First-principles data

Ga2AlPAs2 in I-4m2, tetragonal by PBE+D3(BJ) -> calculated energy gap 1.33 eV
Cd3HgSe4 in R-3m, rhombohedral by AM05 -> calculated energy gap 0.00 eV
silver(I) selenide in Fm-3m, cubic, biaxial ε∥ = +2.4%, (001) plane by PBE+D3(BJ) -> calculated energy gap 0.00 eV [experimental value: unstrained Ag2Se (β, orthorhombic, P212121): band gap 0.15 eV (bulk)]
WMoO4 in P-6m2 by GW (G0W0 from PBE) -> calculated energy gap 1.01 eV
potassium tetrafluorogallate in I-4m2, tetragonal by HSE03 -> calculated energy gap 7.20 eV
Ge9SnSi2 in Cm, monoclinic, +4.5% axial strain along [010] at fixed cross-section by GFN1-xTB (tight binding) -> calculated energy gap 0.00 eV
RuCo in R-3m by LDA (VWN) (remark: not the ground state) -> calculated energy gap 0.00 eV
Zn8S5Se3 in P3m1, trigonal by SCAN -> calculated energy gap 2.08 eV
Cd3SSeTe in P3m1, trigonal, biaxial ε∥ = -1.5%, (0001) plane by LDA -> calculated energy gap 0.00 eV
AlGaAs2 in P-4m2, tetragonal, +1.6% biaxial strain parallel to (001), zero out-of-plane strain by PBE -> calculated energy gap 0.57 eV
SnHfSiO6 in P2, monoclinic, in the SnGeSiO6 lattice by PBE0@PBE -> calculated energy gap 5.75 eV
geikielite (MgTiO3) in R-3 by PBEsol -> calculated energy gap 3.59 eV [experimental value: band gap 3.7 eV (298 K)]
Sb8Te9 in R-3m, -1% uniaxial strain along [11-20] by revPBE+D3(BJ) -> calculated energy gap 0.00 eV
loellingite iron diarsenide by PBE -> calculated energy gap 0.27 eV [experimental value: band gap 0.2 eV (marcasite, single crystal, electrical resistivity)]
CuTiO2 in R-3m, rhombohedral, +4.5% biaxial strain parallel to (0001), zero out-of-plane strain by PBEsol -> calculated energy gap 0.00 eV
Zn3S2Se in Imm2, orthorhombic by PBE0@PBE -> calculated energy gap 3.65 eV
Nb2Mo2S5Se3, 2D form by GFN1-xTB (tight binding) -> calculated energy gap 0.00 eV
LiFeS2O8 in C2/m, monoclinic by PBEsol0 -> calculated energy gap 3.83 eV
ScMgGe in P63/mmc, hexagonal by PBEsol -> calculated energy gap 0.00 eV
In3GaTe2Se2 in P3m1, trigonal, biaxial ε∥ = +1.6%, (0001) plane by HSE06@PBE (remark: doubtful: a single step from semilocal orbitals may not be sound here) -> calculated energy gap 0.29 eV
zincblende tin carbide in F-43m, cubic, under uniaxial strain of +0.8% in the [110] direction by HSE06@PBE -> calculated energy gap 1.48 eV
VCr7N8 in P3m1, trigonal by optB88-vdW -> calculated energy gap 0.00 eV
CoRu2 in P-3m1, trigonal by PBE -> calculated energy gap 0.00 eV
PtNi3Si4 in P21, +4.5% uniaxial strain along [001], other dimensions held by PBE -> calculated energy gap 0.00 eV